{"formula": "L12 Pt3Er", "xc": "revTPSS", "unit-cell parameter a [Å]": 4.039, "experimental value": "a = 4.052 Å (X-ray powder diffraction)"}
{"formula": "portlandite (CaO2H2)", "xc": "r2SCAN+D3", "unit-cell parameter a [Å]": 3.567, "unit-cell edge length c [Å]": 4.766, "experimental value": "a = 3.593, c = 4.909 Å (portlandite (CdI2 type), 299 K, X-ray diffraction)"}
{"formula": "Bi4Si3O12", "sg": "I-43d", "xc": "rev-vdW-DF2", "unit-cell parameter a [Å]": 10.331, "experimental value": "a = 10.287 Å (diffraction)"}
{"formula": "Pb7Bi4Se13", "sg": "C2/m", "xc": "OFR2", "unit-cell parameter a [Å]": 14.025, "cell length b [Å]": 4.207, "unit-cell edge length c [Å]": 23.518, "lattice parameter β [°]": 96.73, "experimental value": "a = 13.991, b = 4.262, c = 23.432 Å (300 K, on the paper's own axes)"}
{"formula": "Ti2CS", "sg": "P63/mmc", "xc": "optB86b-vdW", "unit-cell parameter a [Å]": 3.187, "unit-cell edge length c [Å]": 11.212, "experimental value": "a = 3.216, c = 11.22 Å (211 MAX phase)"}
{"formula": "yellow-phase SnCsI3", "sg": "Pnma", "xc": "rVV10", "unit-cell parameter a [Å]": 10.447, "cell length b [Å]": 4.770, "unit-cell edge length c [Å]": 17.707, "experimental value": "a = 10.35, b = 4.763, c = 17.684 Å (300 K, X-ray diffraction, on the paper's own axes)"}
{"formula": "orthorhombic perovskite ZrSrO3", "sg": "Pnma", "xc": "HSE06+D3", "unit-cell parameter a [Å]": 5.777, "cell length b [Å]": 8.124, "unit-cell edge length c [Å]": 5.730, "experimental value": "a = 5.804, b = 8.213, c = 5.808 Å (powder X-ray diffraction, on the paper's own axes)"}
{"formula": "YLF (YLiF4)", "xc": "vdW-DF3-opt2", "unit-cell parameter a [Å]": 5.169, "unit-cell edge length c [Å]": 10.744, "experimental value": "a = 5.168, c = 10.736 Å (scheelite, single crystal)"}
{"formula": "Nb2CuTl3Se12", "sg": "P21/c", "xc": "PBE+D3", "remark": "D3 may have made this false", "unit-cell parameter a [Å]": 9.570, "cell length b [Å]": 13.286, "unit-cell edge length c [Å]": 16.990, "lattice parameter β [°]": 118.20}
{"formula": "ZnBa2Si2O7", "sg": "C2/c", "xc": "LDA", "unit-cell parameter a [Å]": 8.319, "cell length b [Å]": 10.534, "unit-cell edge length c [Å]": 8.329, "lattice parameter β [°]": 111.41}
{"formula": "CeS", "sg": "Fm-3m", "xc": "r2SCANh", "unit-cell parameter a [Å]": 5.808, "experimental value": "a = 5.78 Å (NaCl type)"}
{"formula": "Zn2MoO7Te", "sg": "P21", "xc": "AM05", "unit-cell parameter a [Å]": 5.157, "cell length b [Å]": 8.621, "unit-cell edge length c [Å]": 7.288, "lattice parameter β [°]": 100.89}